Calculated properties

In the lab, unstrained CuBS2 (I-42d) shows a = 5.044, c = 8.947 Å (powder X-ray diffraction). chalcopyrite CuBS2 (+2.4% biaxial strain in the (001) plane) was studied in PBEsol, where its unit-cell edge length a equals 5.065 Å, its length of lattice vector c equals 8.772 Å, its mass density equals 4.088 g cm⁻³, its mean NN distance equals 2.029 Å, its d_min(S–first shell) equals 1.947 Å and its maximum distance from S to its first-shell neighbors equals 1.947 Å. Within LDA (VWN), ordered Ge0.5Si0.5S2 (space group #82) is found to have a CBM effective mass of 1.01 m_0. Within PBE0@PBE, W2MoO9 (space group Cmmm) (at 5 GPa) is found to have a calculated direct band gap of 3.219 eV. PtNi7Ge2Si6 (space group #6) (-1.2% biaxial strain in the (010) plane) was studied in RPBE, where its calculated band-gap energy equals 0.0 eV.